Simulation summary

Pb substituting for Ta in Ba2LaTaO6 in R-3 (1 in 4) was studied in HSE, where its computed largest gap near EF equals 3.389 eV, its computed HOMO-LUMO energy gap ΔEHL equals 0.000 eV, its total magnetization of the cell equals 1 μB and its maximum site-projected spin moment equals 0.166 μB.
Within GW (G0W0@r2SCAN), Te substituting for Cl in BaH2O7Cl2 in C2/c (1 in 4) is found to have a computed largest gap near EF of 4.509 eV and a computed HOMO-LUMO energy gap ΔEHL of 2.806 eV.
Within PBEsol+D3, Cl substituting for Te in Ba2SeTe in R-3m (1 in 7) is found to have a computed largest gap near EF of 2.094 eV and a computed HOMO-LUMO energy gap ΔEHL of 0.000 eV.
In experiments on undoped Li2ZnSnSe4 (monoclinic, Pc), the band gap is 2.0 eV. Within DD-RSH-CAM+SOC, S substituting for Se (site 2 of 4) in wurtz-kesterite Li2ZnSnSe4 (1 in 16) is found to have a computed largest gap near EF of 3.098 eV and a computed HOMO-LUMO energy gap ΔEHL of 3.098 eV.
Hg substituting for Zn in LiNbO3-type ZnGeO3 in R3c (1 in 14) was studied in r2SCAN0, where its computed largest gap near EF equals 4.679 eV and its computed HOMO-LUMO energy gap ΔEHL equals 4.679 eV.
Within LDA, a neutral vacant Al site in BeGaAlSe4 in I-4 (56-atom cell) is found to have a computed largest gap near EF of 1.321 eV and a computed HOMO-LUMO energy gap ΔEHL of 0.054 eV.
As substituting for Se in Ge6SSeTe4 in P1 (1 in 4) was studied in LDA, where its computed largest gap near EF equals 0.259 eV and its computed HOMO-LUMO energy gap ΔEHL equals 0.000 eV.
Si substituting for As (site 3 of 4) in In2AlPAs2 in P3m1 (1 in 16) was studied in r²SCAN (remark: doubtful: the moment doesn't fit the electron count, so bands are partly filled on this k-mesh), where its computed largest gap near EF equals 0.611 eV and its computed HOMO-LUMO energy gap ΔEHL equals 0.000 eV.
ZnAl2SnN4 in Pm was studied in LDA, where its computed largest gap near EF equals 1.021 eV and its computed HOMO-LUMO energy gap ΔEHL equals 1.021 eV.
SrBi2ZrO6 in R3 was studied in r2SCAN0, where its computed largest gap near EF equals 5.373 eV and its computed HOMO-LUMO energy gap ΔEHL equals 5.373 eV.
Experiment gives undoped IrP2 (arsenopyrite, P21/c) an optical gap of 1.0 eV (powder, 295 K, approximate, diffuse reflectance). Within r²SCAN, Ni substituting for Ir in IrP2 in P2_1/c (1 in 12) is found to have a computed largest gap near EF of 0.200 eV and a computed HOMO-LUMO energy gap ΔEHL of 0.000 eV.
Within HSE, P substituting for S (3-fold site) in a sheet of Pd3V2S8 (3.12% P) (remark: doubtful: the cells may differ in a second way, such as a distortion that only some of them made, so their differences needn't come from the stated change) is found to have a computed largest gap near EF of 1.070 eV, a computed HOMO-LUMO energy gap ΔEHL of 1.070 eV and a total magnetization of the cell of 1 μB.
In the lab, HfS2 (P-3m1) shows a band gap of 2.0 eV (1T layered). CdI2-type HfS2 was studied in HSE, where its computed largest gap near EF equals 1.852 eV and its computed HOMO-LUMO energy gap ΔEHL equals 1.852 eV.
As measured, undoped InGaP2 (phase not stated) has a band gap of 1.86 eV (lattice-matched to GaAs; varies with ordering). Within LDA, Sn substituting for In (site 1 of 2) in InGaP2 in Cm (25% Sn) is found to have a computed largest gap near EF of 0.372 eV and a computed HOMO-LUMO energy gap ΔEHL of 0.000 eV.
In experiments on undoped SiC (6H), the band gap is 3.0 eV (approximate value). Cl substituting for C (site 2 of 5) in SiC in P3m1 (1 in 20) was studied in PBEsol+D3(BJ) (remark: doubtful: the cell, or its vacuum, may be too small for this result), where its computed largest gap near EF equals 1.048 eV and its computed HOMO-LUMO energy gap ΔEHL equals 0.000 eV.
In the lab, Li2In2SiS6 (Cc) shows a band gap of 3.61 eV (powder). Within DD-RSH-CAM, Li2In2SiS6 in Cc is found to have a computed largest gap near EF of 4.019 eV and a computed HOMO-LUMO energy gap ΔEHL of 4.019 eV.
Within r²SCAN, a neutral vacant Cs site in Cs2MgCrH6 in P-3m1 (30-atom cell) is found to have a computed largest gap near EF of 1.733 eV and a computed HOMO-LUMO energy gap ΔEHL of 0.000 eV.
Within GGA-PBEsol, La substituting for Y (site 1 of 3) in Y3Sc2In2N7 in R3m (1 in 9) is found to have a computed largest gap near EF of 0.808 eV and a computed HOMO-LUMO energy gap ΔEHL of 0.808 eV.
Ca2MnSbO6 in P2_1/m was studied in r²SCAN (remark: not the ground state), where its computed largest gap near EF equals 0.472 eV and its computed HOMO-LUMO energy gap ΔEHL equals 0.472 eV.
Within HSE, Ge substituting for P in Al4PAs3 in P-4m2 (1 in 4) is found to have a computed largest gap near EF of 1.374 eV, a computed HOMO-LUMO energy gap ΔEHL of 0.000 eV and a maximum site-projected spin moment of 0.231 μB.
Within PBE0, a neutral vacant Te site (site 1 of 9) in BiSb5Te9 in P3m1 (45-atom cell) is found to have a computed largest gap near EF of 0.787 eV and a computed HOMO-LUMO energy gap ΔEHL of 0.787 eV.
Within HSE06+D3(BJ), a neutral vacant In site (site 3 of 5) in In5GaSe4S2 in P3m1 (36-atom cell) is found to have a computed largest gap near EF of 0.370 eV and a computed HOMO-LUMO energy gap ΔEHL of 0.000 eV.
Within DD-PBE0, Ga5AlN6 in C222 is found to have a computed largest gap near EF of 3.651 eV and a computed HOMO-LUMO energy gap ΔEHL of 3.651 eV.
BaCuPS4 in I-4 was studied in HSE, where its computed largest gap near EF equals 3.244 eV and its computed HOMO-LUMO energy gap ΔEHL equals 3.244 eV.